Co in Fm-3m was studied in PBEsol+SOC, where its net moment equals 1.6 μB/atom. In experiments on Co (Fm-3m), the saturation moment per atom is 1.7 μB (close-packed cubic).
Ba4Mg3Cd in Im-3m was studied in r²SCAN+SOC, where its energy of formation equals -0.1 eV/atom.
rhombohedral ordered ScTe0.5S0.5 in R3m, #160 was studied in r2SCAN, where its volume equals 21 Å³/atom.
Within r2SCAN, tetragonal Ni6PtMn in P4/mmm, #123 (superlattice, 2/2 stacking) is found to have a volume of 12 Å³/atom.
orthorhombic HgCd2Se2Te in Imm2, #44 was studied in PET-MAD-S 1.6 (machine-learned potential), where its volume equals 31 Å³/atom.
Within HSE06, Ni2B in I4/mcm is found to have a volume of 9 Å³/atom. Measurements on Ni2B (I4/mcm) find a volume of 8.82 Å³/atom (diffraction).
hexagonal AuMgB4 in P6/mmm, #191 (superlattice, 2/2 stacking) was studied in PBEsol, where its volume equals 10 Å³/atom.
TiSi2-type titanium digermanide was studied in r2SCAN, where its volume equals 16 Å³/atom. When it is measured, the volume is 15.97 Å³/atom (diffraction).
Within r2SCAN, trigonal ScLiS2 in P3m1, #156 is found to have an onset of strong absorption (10 per μm) of 2.845 eV, a reflectance at 589 nm of 23.56 %, a refractive index at 589 nm of 2.886, an extinction coefficient at 589 nm of 0.000, a refractive index at 193 nm of 1.856 and an extinction coefficient at 193 nm of 1.564.
Within PBEsol+DMFT, tetragonal Ir2FeMnHf4 in P4/mmm, #123 (superlattice, 1/1 stacking) is found to have a largest lasting moment of a d shell in the paramagnet of 0.849 μB, a largest instantaneous moment of a d shell of 1.838 μB and a mass enhancement of the quasiparticles of 1.904.
Within rev-vdW-DF2, ZrSnPt2S2Se6 in Pm (1 + 1 superlattice) is found to have a mean electron mass of 0.52 m_e.
Ba3Ca3S5 in Cm (1 + 1 superlattice) was studied in PBEsol, where its energy of formation equals -1.9 eV/atom.